Computed values

With r²SCAN, we obtain for rhombohedral HfO4Zr in R-3m, #166 a V/N of 10.8 Å3/atom.
With GGA-PBEsol, we obtain for orthorhombic CdHg2Te3 in Imm2, #44 (-2% (010) biaxial strain) an E_strain of 5.894 meV/atom and a ⟨σ∥⟩ (tension positive) of -1.342 GPa.
Calculations on PbCdF4 in R-3m with SevenNet-0 (machine-learned potential) yield an enthalpy of formation of -2.24 eV atom⁻¹.
Calculations on tetragonal NiO6Sr2Te in I4/m, #87 with r²SCAN (remark: not the ground state) yield a V/N of 12.4 Å3/atom. Measurements on NiO6Sr2Te (C2/m) find a volume of 12.33 Å³/atom (diffraction).
Calculations on delta-TaN in Fm-3m with SCAN yield a Fermi velocity averaged over the Fermi surface of 10.70 10⁵ m/s.
Calculations on orthorhombic CuInO in Aem2, #39 (-0.5% [100] uniaxial strain) with GGA-PBEsol yield a V/N of 16.5 Å3/atom.
With SCAN, we obtain for rutile SnO2 in P42/mnm (+2% biaxial strain in the (001) plane) a calculated smallest valence-to-conduction band gap at the same k-point of 1.091 eV. When unstrained SnO2 (P42/mnm) is measured, the band gap is 3.47 eV (298 K).
Calculations on tetragonal KLaO6Sn2 in P4/mmm, #123 (-1.5% [001] uniaxial strain) with GGA-PBEsol yield an average electron effective mass of 0.21 m₀.
Calculations on tetragonal Ga2PSb in P-4m2, #115 with SevenNet-l3i5 (machine-learned potential) yield a V/N of 24.9 Å3/atom.
With LDA (VWN), we obtain for NiAs-type CrAs in P63/mmc a magnetization M of 1.06 μB per atom. As measured, CrAs (zincblende, F-43m) has a saturation moment per atom of 1.5 μB (film, 300 K, epitaxial on GaAs(001), field in plane, SQUID magnetometry).
With GGA-PBE, we obtain for orthorhombic Co2Fe2HfY in Imm2, #44 a calculated energy gap of 0.00 eV.
Calculations on tetragonal Hf2NbO8Ti in P-42m, #111 (-1.6% [001] uniaxial strain) with GGA-PBE yield a maximum local spin moment of 0.695 μB, an E_strain of 3.598 meV/atom and an axial stress under uniaxial loading (tensile positive) of -6.158 GPa.